Formula & Symmetry & Method & Theoretical VBM–CBM gap [eV] & experimental value \\
\hline
AgTiF6 & C2 & r2SCAN+U & 0.0 & - \\
Bi2GeO5 & Cmc21 & r²SCAN & 3.0 & Bi2GeO5 (orthorhombic, Cmc21): optical gap = 3.35 eV (powder, nanostructure, from absorption edge near 370 nm, nanosheet microflowers, UV-vis diffuse reflectance) \\
K$_2$MgSbI & P4/nmm & HSE06 & 1.8 & - \\
LaWN3 & R3c & r2SCAN+rVV10 & 1.4 & band gap = 1.2 eV (powder) \\